According to GGA-PBE, ordered InAl0.5Ga0.5Se3 (space group Cm) has a ΔHf of -0.55 eV/atom.
According to rSCAN, Ag2V3S6Te (space group P-62m) (remark: doubtful: it includes the strain energy of another functional's geometry) has a ΔHf of -0.84 eV/atom.
According to LDA, AuAlSSe (space group Pmm2) (remark: doubtful: it includes the strain energy of another functional's geometry) has a ΔHf of -0.34 eV/atom.
At the PET-OMat-S (machine-learned potential) level, NiCu2 (space group Immm) shows a ΔHf of 0.02 eV/atom.
At the GGA-PBE level, CsInOS (space group Pmm2) shows a ΔHf of -1.05 eV/atom.
According to MACE-MPA-0 (machine-learned potential), spinel Ni3S4 has a ΔHf of -0.38 eV/atom. Experimentally, Ni3S4 (Fd-3m) has a formation enthalpy of -301.1 kJ/mol, or -0.4458 eV/atom (298.15 K, assessed value in thermochemical tables).
According to GGA-PBE, KScNb2O6 (space group P4/mmm) has a ΔHf of -2.49 eV/atom.
At the GGA-PBE level, MgZn4O8 (space group F-43m) shows a ΔHf of -0.74 eV/atom.
At the GGA-PBE level, PdCuIn (space group P3m1) shows a ΔHf of -0.21 eV/atom.
At the LDA level, Mo2CoNiSi2 (space group R-3m) (remark: doubtful: it includes the strain energy of another functional's geometry) shows a ΔHf of 0.05 eV/atom.
At the GGA-PBE level, ordered Mg0.25Cd0.5Hg0.25S (space group Amm2) shows a ΔHf of -0.70 eV/atom.
At the GGA-PBE level, Ni2GeSi (space group Pmc21) (remark: doubtful: it includes the strain energy of another functional's geometry) shows a ΔHf of -0.38 eV/atom.